Computed values

When Ga7AlN2As6 [R3, no. 146] is calculated with GFN1-xTB (tight binding), the volume per atom is 18.8 Å3/atom.
When WReTe4 [Cm] (at 3 GPa) is calculated with PBE+D3(BJ), the volume per atom is 23.3 Å3/atom.
When ThCr2Si2-type BaPd2As2 is calculated with SevenNet-l3i5 (machine-learned potential), the volume per atom is 21.9 Å3/atom.
We ran LDA on Al2NP [P3m1, no. 156] (at p = 1.5 GPa) and found that its volume per atom is 14.5 Å3/atom.
When antifluorite Li2Te is calculated with PBEsol, the volume per atom is 22.3 Å3/atom. Experimentally, it has a volume of 22.93 Å³/atom (diffraction).
We ran PET-OMat-S (machine-learned potential) on ScGaO3 [R3c] (-3% uniaxial strain along [0001]) and found that its volume per atom is 10.8 Å3/atom.
When HgSnNAs [P3m1, no. 156] is calculated with PBE, the volume per atom is 23.4 Å3/atom.
We ran LDA on Pb3SiC2 [P3m1, no. 156] and found that its volume per atom is 19.8 Å3/atom.
We ran PBEsol on Ge2TeSe [R3m] (-1% biaxial strain in the (0001) plane) and found that its volume per atom is 23.8 Å3/atom.
We ran PBE on Pd3Ni3GeSi2 [P-6, no. 174] and found that its volume per atom is 13.1 Å3/atom.
When CdZnSnO4 [Imma, no. 74] (biaxial ε∥ = +0.8%, (010) plane) is calculated with PET-MAD-S 1.6 (machine-learned potential), the volume per atom is 12.9 Å3/atom.
When SiGe [P63/mmc, no. 194] is calculated with PW91, the volume per atom is 18.6 Å3/atom.
When Nb2AlC MAX phase [P63/mmc] is calculated with PET-OMat-S (machine-learned potential), the volume per atom is 14.8 Å3/atom.
We ran PET-OMat-S (machine-learned potential) on YSc4GaN6 [Cm, no. 8] and found that its volume per atom is 11.9 Å3/atom.
We ran PBEsol on rock-salt LaAs [Fm-3m, no. 225] (at p = 1 GPa) and found that its volume per atom is 28.2 Å3/atom. As measured, LaAs (Fm-3m) at ambient pressure has a volume of 28.72 Å³/atom (diffraction).
When Ga3AlSbAs3 [Pm, no. 6] is calculated with SevenNet-0 (machine-learned potential), the volume per atom is 25.1 Å3/atom.
We ran r2SCAN+D3(BJ) on CdAlS2Cl [P2/m, no. 10] (at p = 3 GPa) and found that its volume per atom is 21.2 Å3/atom.
We ran PET-OMAD-S (machine-learned potential) on Mg3Cd2O5 [I4/mmm, no. 139] and found that its volume per atom is 11.1 Å3/atom.
We ran PBE on Cs2SnF6 [P-3m1] and found that its volume per atom is 20.7 Å3/atom.
We ran PBEsol on V3Ge [P63/mmc] and found that its volume per atom is 13.2 Å3/atom. When V3Ge (Pm-3n) is measured, the volume is 13.69 Å³/atom (diffraction).
When PbSiGe2 [P3m1, no. 156] is calculated with PBE, the volume per atom is 27.6 Å3/atom.
We ran rev-vdW-DF2 on ZrPtSSe3 [P3m1, no. 156] and found that its volume per atom is 23.1 Å3/atom.
We ran PBEsol on FeNiB [Fmmm, no. 69] (-1.5% uniaxial deformation along [001]) and found that its volume per atom is 8.5 Å3/atom.
When Ca2ZrTiO6 [Amm2] is calculated with MACE-MPA-0+D3(BJ) (machine-learned potential), the volume per atom is 13.6 Å3/atom.
When Hg2ZnTe3 [I-4m2] is calculated with PBEsol, the volume per atom is 32.3 Å3/atom.
When Ta4C3N [Fmm2, no. 42] is calculated with PBE, the volume per atom is 11.3 Å3/atom.
When Sr [Im-3m] is calculated with LDA, the volume per atom is 46.1 Å3/atom. Measurements on Sr (Fm-3m) find a volume of 56.32 Å³/atom (diffraction).
We ran PBEsol on HgIn [R-3m, no. 166] (biaxial ε∥ = -2.4%, (0001) plane) and found that its volume per atom is 23.8 Å3/atom. In the lab, unstrained HgIn (R-3m) shows a volume of 24.34 Å³/atom (diffraction).
We ran r²SCAN on In2Al4NP5 [Cm] (-0.75% uniaxial strain along [100]) and found that its volume per atom is 20.1 Å3/atom.
When SnCN2H5Cl3 [Amm2] is calculated with PBEsol, the volume per atom is 15.8 Å3/atom.
We ran MACE-MPA-0 (machine-learned potential) on InAl2P3 [Pmm2, no. 25] (+1% uniaxial deformation along [010]) and found that its volume per atom is 22.6 Å3/atom.
We ran PBE on C15 CaAl2 and found that its volume per atom is 21.5 Å3/atom. Experimentally, it has a volume of 21.49 Å³/atom (diffraction).